Calculated properties

DFT-r2SCAN predicts that Bi2InS4I (space group C2/m) has a calculated minimum direct energy gap of 1.691 eV.
DFT (LDA) gives Rb2Ag2ZrSe4 (space group C222) (external pressure of 4 GPa) a hole effective mass (harmonic mean over directions) of 0.800 mₑ.
DFT-HSE06 gives Na2AuGaF6 (space group C2/m) ((100) in-plane biaxial strain of +1%, no out-of-plane cell relaxation) a calculated bandgap of 4.52 eV.
TPSS gives C10H24Cu2N4O8 (space group P-1) (at 2 GPa) (remark: not the ground state) a magnetic moment per atom of 0.00 μB per atom.
HISS predicts that Ga2CS (space group P-4m2) (on the lattice of Al2CS) has an effective mass of electrons of 0.26 mₑ.
r2SCAN-L gives TiPtS4 (space group I41md) a DOS near EF (about ±0.4 eV) of 0.515 states/eV per atom.
DFT-HSE06 gives rhombohedral perovskite LaAlO3 a calculated bandgap of 5.50 eV. As measured, LaAlO3 (R-3c) has a band gap of 5.6 eV (perovskite).
PBEsol0 gives ordered Ga0.5Al0.5Te0.375Se0.125S0.5 (space group P3m1) (uniaxial strain ε = -1.5% along [11-20]) a calculated bandgap of 2.19 eV.
HSE12s predicts that RuCoCuAl (space group P4mm) (+4.5% [001]/[110] shear strain) (remark: doubtful: the run may have ended in a false, metastable or unconverged electronic or spin state) has a DOS near EF (about ±0.2 eV) of 0.277 states/eV per atom, a spin polarization ratio near the Fermi energy of -27.95 % and a maximum local spin moment of 1.863 μ_B.
mBEEF gives PtSn4S8Se2 (space group P3m1) a calculated bandgap of 0.66 eV.
DFT-PBEsol gives B2 UAs a bulk modulus K of 112 GPa. When it is measured, the bulk modulus is 121.6 GPa (8-coordinate, high-pressure phase).
DFT-HSE06 predicts that Ni3Co3Ga2 (space group Pmmm) ((001)-plane biaxial strain: +3.6%) (remark: doubtful: it relaxed to a cell whose proportions differ from the given one's by over 8%) has an average volume per atom of 12.0 A^3/atom.
MACE-MPA-0 (machine-learned potential) gives ordered Ta0.1Nb0.9 (space group P4/mmm) ((001)-plane biaxial strain: +1%) an average volume per atom of 18.4 A^3/atom.
PBEsol+DMFT gives Mg3HfTi2Ni6 (space group Cmmm) a largest long-lived d-shell local moment in the paramagnetic state of 0.106 μ_B, an instantaneous d-shell moment (maximum over sites) of 1.625 μ_B and a quasiparticle mass enhancement of 1.234.
DFT-r2SCAN predicts that SrCaY4O8 (space group Amm2) (+2.4% biaxial strain in the (001) plane, other dimensions held) has a mean nearest-neighbour distance of 2.295 Å, a smallest first-neighbour distance of calcium of 2.328 Å and a first-shell Ca bond distance (max.) of 2.328 Å.
DFT-r2SCAN predicts that Nb3Ru5Ni4 (space group Pmmm) has an average volume per atom of 13.4 A^3/atom.
BEEF-vdW predicts that Au2SnBi (space group P3m1) has a DOS near EF (about ±0.4 eV) of 0.439 states/eV per atom.
PET-MAD-S 1.6+D3(BJ) (machine-learned potential) gives Na2TiF6 (space group P-31m) a bulk modulus K of 54 GPa.
DFT-r2SCAN predicts that SnSSe (space group Pm) (remark: doubtful: it includes the strain energy of another functional's geometry) has a total energy with respect to the Pmn21-ordered phase of 4.816 meV per atom.
PBEsol+DMFT predicts that PtNi4Al5 (space group P4/m) has a largest long-lived d-shell local moment in the paramagnetic state of 0.037 μ_B, an instantaneous d-shell moment (maximum over sites) of 0.927 μ_B and a quasiparticle mass enhancement of 1.127.
DFT-PBEsol predicts that Li2TlICl2 (space group I-42m) has an average volume per atom of 25.9 A^3/atom.
SCAN predicts that Be3HgS4 (space group P-43m) (lattice parameters set to Be3HgSe4 values) has a hole effective mass (harmonic mean over directions) of 0.485 mₑ.
MACE-MPA-0 (machine-learned potential) gives CoInAl2 (space group Cmcm) (remark: doubtful: it relaxed to a cell whose proportions differ from the given one's by over 8%; without LO-TO splitting) a highest phonon wavenumber at q = 0 (without LO–TO splitting) of 283 cm^-1.
DFT-r2SCAN gives CaPdAgSi2 (space group I-4m2) a DOS near EF (about ±0.2 eV) of 0.406 states/eV per atom.
DFT-PBEsol predicts that BaMn2As2 (space group I4/mmm) (+1% biaxial strain in the (100) plane) has a DOS near EF (about ±0.2 eV) of 0.198 states/eV per atom, a maximum local spin moment of 3.239 μ_B, a strain energy Es of 1.364 meV per atom and an average in-plane stress (tensile positive) of 1.102 GPa. Measurements on unstrained BaMn2As2 (tetragonal ThCr2Si2-type, I4/mmm) find an ordered moment of 3.88 μB (for Mn, 10 K, neutron powder diffraction).
DD-r2SCANH gives In2CN2O2 (space group P63/mmc) a calculated bandgap of 3.99 eV.
r2SCAN+rVV10 gives SiSe2 (space group Ibam) (under uniaxial strain of +1.5% in the [100] direction, other dimensions fixed) a hole effective mass (harmonic mean over directions) of 1.518 mₑ.
DFT-r2SCAN gives Heusler MnNi2Sb (space group Fm-3m) a DOS near EF (about ±0.2 eV) of 0.479 states/eV per atom, a mean Fermi velocity ⟨vF⟩ of 4.951 10⁵ m/s, a spin polarization ratio near the Fermi energy of -15.06 % and a maximum local spin moment of 3.849 μ_B.
SevenNet-l3i5 (machine-learned potential) gives Nb5MoCu4 (space group P4/mmm) an average volume per atom of 15.7 A^3/atom.
r2SCAN+rVV10 gives Ba3Sr2CaPd3Ag3 (space group C2) ((100)-plane biaxial strain: -2%) an average volume per atom of 29.1 A^3/atom.
DFT-HSE06 gives BeCd3TeS3 (space group Amm2) (lattice parameters set to BeHg3TeS3 values) a calculated minimum direct energy gap of 1.986 eV and a median photon energy hν for optical transitions of 6.582 eV.
DFT-PBEsol gives IrIn2BiO8 (space group Cmmm) (-0.8% biaxial strain in the (001) plane) a DOS near EF (about ±0.4 eV) of 0.284 states/eV per atom, a spin polarization ratio near the Fermi energy of 12.00 %, a maximum local spin moment of 0.786 μ_B, a strain energy Es of 1.541 meV per atom and an average in-plane stress (tensile positive) of -2.100 GPa.